{"formula": "BaAgCrTe3", "sg": "P21/m", "case": "spins ferromagnetic", "xc": "r2SCAN", "volume per atom [Å³ per atom]": 29.5}
{"formula": "YbRbS2", "sg": "P63/mmc, No. 194", "xc": "SCAN+rVV10", "volume per atom [Å³ per atom]": 25.7, "measured": "YbRbS2 (R-3m): volume = 26.11 Å³/atom (293 K, diffraction)"}
{"formula": "ZnNaSb", "sg": "P4/nmm, No. 129", "case": "-1.5% (001) biaxial strain", "xc": "MACE-MPA-0 (machine-learned potential)", "volume per atom [Å³ per atom]": 24.9, "measured": "unstrained ZnNaSb (P4/nmm): volume = 24.61 Å³/atom (diffraction)"}
{"formula": "CsCl-type LaSb", "sg": "Pm-3m", "xc": "PBEsol", "volume per atom [Å³ per atom]": 29.7, "measured": "LaSb (Fm-3m): volume = 34.17 Å³/atom (diffraction)"}
{"formula": "Sc3SnN2", "sg": "P63/mmc", "xc": "PBEsol", "volume per atom [Å³ per atom]": 14.7}
{"formula": "Sr2AlNbO6", "sg": "Fm-3m", "case": "+3% biaxial strain in the (001) plane", "xc": "HSE06", "volume per atom [Å³ per atom]": 12.2}
{"formula": "Ni4Zr3Ge4", "sg": "Immm, No. 71", "case": "-2.4% (001) biaxial strain", "xc": "PBEsol", "volume per atom [Å³ per atom]": 14.3}
{"formula": "CeK3Sb2S8", "sg": "P21/c, No. 14", "xc": "PBEsol", "volume per atom [Å³ per atom]": 29.6}